Computed values

| Formula | Space group | Case | Functional | Remark | Result | experiment |
|---|---|---|---|---|---|---|
| rhombohedral ordered In0.6Al0.4P0.6As0.4 | R3m | - | PET-MAD-S 1.6 (machine-learned potential) | - | lowest optical-branch frequency at the BZ center (negative for an imaginary mode) 38.84 1/cm | - |
| tetragonal AsNO | P-4 | on the lattice of PNO | mBJ | - | calculated VBM–CBM gap 3.6 eV | - |
| trigonal Li6PN | P-3m1 | 2 + 2 superlattice | GGA-PBEsol | - | ΔHf -0.5 eV atom⁻¹ | - |
| orthorhombic Al5N4As | Imm2 | - | DFT-LDA | doubtful: it includes the strain energy of another functional's geometry | ΔHf -1.4 eV atom⁻¹ | - |
| Zr2CoNi | P21/m | -1% biaxial strain in the (001) plane | EAM (force field) | doubtful: it relaxed to a cell whose proportions differ from the given one's by over 8% | volume per atom 16 Å³/atom | - |
| heazlewoodite-type Ni3Se2 | - | - | LAK | - | density of states N(E) averaged over approximately EF ± 0.2 eV 0.423 states/eV per atom | - |
| full-Heusler TaRu2Al | - | - | HSE | - | volume per atom 14 Å³/atom | - |
| Ni3Si | Pm-3m | +4.5% shear strain between [110] and [001] | BEEF-vdW | - | calculated VBM–CBM gap 0.0 eV | unstrained Ni3Si (Pm-3m): band gap = 0 eV (metallic, no gap) |
| rhombohedral ordered Mg0.2Cd0.8Se0.4Te0.6 | R3m | at 4 GPa | DFT-LDA | - | calculated minimum direct energy gap 0.367 eV | - |
| trigonal Be3Zn3S5Se | P3m1 | - | GGA-PBEsol | - | ΔHf -0.9 eV atom⁻¹ | - |
| rhombohedral Ti3S3Se2Te | R3 | at 0.5 GPa | vdW-DF-C09 | - | volume per atom 21 Å³/atom | - |
| tetragonal HfSiO4 | I-4m2 | - | DD-PBE0 | - | calculated VBM–CBM gap 6.6 eV | HfSiO4 (amorphous): band gap = 6.0 eV |
| cubic ordered Al0.75In0.25N | P-43m | - | GGA-PBEsol | - | incompressibility 183 GPa | - |
| triclinic ordered LiZn0.5Cd0.5InSe3 | P1 | - | r2SCAN+D3(BJ)-ATM | - | ΔHf -0.9 eV atom⁻¹ | - |
| Mg4S3Te | R3m | - | DFT-LDA | - | electron band mass 0.21 m_0 | - |
| tetragonal ScRhPt2 | P4/mmm | -2% uniaxial strain along [100] | HSE | - | density of states N(E) averaged over approximately EF ± 0.2 eV 0.590 states/eV per atom; average electron speed at the Fermi level 5.718 10⁵ m/s; E_strain 4.424 meV per atom; σ_uniaxial (tensile > 0) -4.519 GPa | - |
| hexagonal YAuGe | P63mc | - | DFT-LDA | - | ΔHf -1.0 eV atom⁻¹ | - |
| cubic TiCu3 | Pm-3m | - | MS1 | - | magnetic moment per atom 0.4 μ_B/atom | - |
| Ba3S2Se | P-3m1 | - | GGA-PBEsol | without LO-TO splitting | highest Γ-point phonon frequency 227 1/cm | - |
| monoclinic YMoN3 | P21/m | - | AM05 | - | electron band mass 0.76 m_0 | - |
| rhombohedral Ag2PbSnCl6 | R3 | - | r²SCAN | - | ΔHf -1.0 eV atom⁻¹ | - |
| HfTiMnNi | P4mm | on the lattice of HfTiMnRh | GGA-PBEsol | - | lowest optical-branch frequency at the BZ center (negative for an imaginary mode) 102.9 1/cm | - |
| tetragonal CuBiOTe | P4/nmm | - | r²SCAN | - | unit-cell parameter a 4.026 angstrom; c lattice constant 9.645 angstrom; density 8.839 g/cm^3; mean NN distance 2.499 angstrom; shortest O nearest-neighbour distance 2.351 angstrom; distance from oxygen to the furthest atom in its first coordination sphere 2.351 angstrom | a = 4.042, c = 9.532 Å (powder XRD) |
| hexagonal N | P63/mmc | - | HSE06+D3 | doubtful: two programs disagree under rev-vdW-DF2 | volume per atom 22 Å³/atom | - |